First-principles data

PET-OMat-S (machine-learned potential) gives SnSi2Ge3 [P3m1] an elastic tensor component C44 of 35.01 GPa, a Poisson's ratio (Hill) of 0.233, an empirically predicted hardness HV of 5.793 GPa, a speed of sound (longitudinal, polycrystalline) of 4.986 km s⁻¹, a transverse sound velocity vt of the polycrystalline aggregate of 2.941 km s⁻¹ and an elastic-constant Debye temperature TD of 334.0 K.
SevenNet-l3i5 (machine-learned potential) gives NiAuCu2Sn8 [I4/mmm] (remark: without LO-TO splitting) a highest-frequency Γ mode without LO–TO splitting of 122 cm-1.
GFN1-xTB (tight binding) gives InGaAlP₃ [P3m1] (remark: without LO-TO splitting) a highest-frequency Γ mode without LO–TO splitting of 379 cm-1.
PET-OMAD-S (machine-learned potential) predicts that Sn₄Si₃C [P3m1] has a bulk modulus B of 67 GPa.
HSE06 hybrid DFT gives LuAg2 [I4/mmm] a mean atomic volume of 20.6 Å3/atom.
r2SCAN meta-GGA gives LaCu₂InO₄ [P3̄m1] (remark: without LO-TO splitting) a highest-frequency Γ mode without LO–TO splitting of 709 cm-1.
r²SCAN+D4 gives Cd2Mg3ZnS2Se4 [P1] a mean atomic volume of 25.0 Å3/atom.
DFT-LDA predicts that Ta₂WRu [F4̄3m] has a density of states within about 0.2 eV of the Fermi energy of 0.634 states/eV per atom and a mean Fermi speed of 3.641 10⁵ m/s.
DFT (PBEsol) gives RbIrF6 [R-3m] a heat of formation of -1.94 eV atom⁻¹.
r2SCAN meta-GGA predicts that Be₄Te₃O [P4̄3m] (remark: without LO-TO splitting) has a highest-frequency Γ mode without LO–TO splitting of 567 cm-1.
SevenNet-0 (machine-learned potential) predicts that Sc₄O₂SbTe [P6̄m2] has a mean atomic volume of 17.3 Å3/atom.
evGW@r²SCAN gives ordered Ga₀.₂₅Al₀.₇₅N [R3m] a computed smallest valence-to-conduction band gap at the same k-point of 5.205 eV. Measurements on Ga0.25Al0.75N (alloy, P63mc) find a band gap of 5.2 eV (film, doped, 295 K, photoluminescence).
mTASK gives Mn2FeHf3Sb6 [P-31m] a density of states within about 0.4 eV of the Fermi energy of 0.286 states/eV per atom, a spin polarisation near the Fermi level of -12.57 % and a largest local magnetic moment (spin contribution) of 4.315 μ_B.
rev-vdW-DF2 predicts that Li5PS [P4/mmm] (+0.8% uniaxial strain along [001]) has a mean atomic volume of 14.2 Å3/atom.
DFT (PBEsol) gives Zn₄Te₃O [P4̄3m] (remark: doubtful) a density of states within about 0.2 eV of the Fermi energy of 0.276 states/eV per atom.
r2SCAN meta-GGA gives Mn₄Ru₂AlGa₅ [I4mm] (remark: not the ground state; doubtful: the cell and its end members may not have kept one structure) a Mn₂RuAl₃–Mn₂RuGa₃ mixing energy (P4/mmm endmembers as reference) of -6.582 meV/atom.
DFT-LDA predicts that Si₂Se₃ [R3̄m] (in the Ge₂Se₃ lattice) (remark: without LO-TO splitting) has a highest-frequency Γ mode without LO–TO splitting of 385 cm-1.
HSE06 hybrid DFT predicts that VAu4 [I4/mmm] (+1.5% biaxial strain in the (001) plane) has a mean atomic volume of 16.7 Å3/atom.
r2SCAN meta-GGA gives ZnCd₃Se₂Te₂ [Cmm2] a mean atomic volume of 30.2 Å3/atom.
MACE-MPA-0 (machine-learned potential) predicts that CrW₂Ni₉ [P3̄m1] has a transverse sound velocity vt of the polycrystalline aggregate of 2.603 km s⁻¹ and an elastic-constant Debye temperature TD of 381.4 K.
r2SCAN meta-GGA gives BaCrF6 [R-3m] (+1% biaxial strain in the (0001) plane, other dimensions held) a magnetization M of 0.25 μB/atom.
r2SCAN meta-GGA predicts that NaCdAsO4 [I-4] (on the lattice of NaZnAsO4) (remark: without LO-TO splitting) has a highest-frequency Γ mode without LO–TO splitting of 821 cm-1.
r2SCAN meta-GGA predicts that CoB (cobalt monoboride) [Pnma] ([001], [010] shear strain component = +3%) (remark: without LO-TO splitting) has a highest-frequency Γ mode without LO–TO splitting of 744 cm-1.
HSE06 hybrid DFT predicts that Lu₄S₄TeSe [C2/m] has a heat of formation of -2.11 eV atom⁻¹.
SevenNet-l3i5 (machine-learned potential) predicts that CsNa₅H₄F₂ [Cmmm] has a highest zone-center phonon frequency of the computed cell of 1035 cm-1.
PET-OMAD-S (machine-learned potential) gives BaSb₂O₆ (barium antimonate) [P4/mmm] a mean atomic volume of 14.2 Å3/atom. Measurements on BaSb2O6 (P-31m) find a volume of 15.59 Å³/atom (294 K, diffraction).
DFT (PBEsol) gives Pt2Mo-type MoNi₂ a density of states within about 0.2 eV of the Fermi energy of 0.719 states/eV per atom, a mean Fermi speed of 3.822 10⁵ m/s, an orientationally averaged unscreened plasma frequency of 5.398 eV and a (ρλ)_avg over directions of 8.030 10⁻¹⁶ Ω m².
PET-OMat-S (machine-learned potential) predicts that InAl₄N₄Sb [R3m] (remark: without LO-TO splitting) has a highest-frequency Γ mode without LO–TO splitting of 810 cm-1.
r2SCAN meta-GGA predicts that SrPdH₂ [R3̄m] has a computed energy gap of 1.00 eV.
PET-OMAD-S (machine-learned potential) predicts that Hf₃N₂O₃ [Cmcm] has a direction-averaged lattice contribution to the thermal conductivity at 300 K of 14.49 W/m·K and an isotropic average of the lattice thermal conductivity tensor at 300 K in the absence of isotopic disorder of 14.55 W/m·K.
DFT (PBEsol) gives RbNaTeI6 [P312] a bulk modulus B of 7 GPa.
HSE06 hybrid DFT predicts that BaSrCa2P2O [I4mm] has a frequency of the lowest Γ-point optical mode (negative values denote imaginary frequencies) of 82.25 cm-1.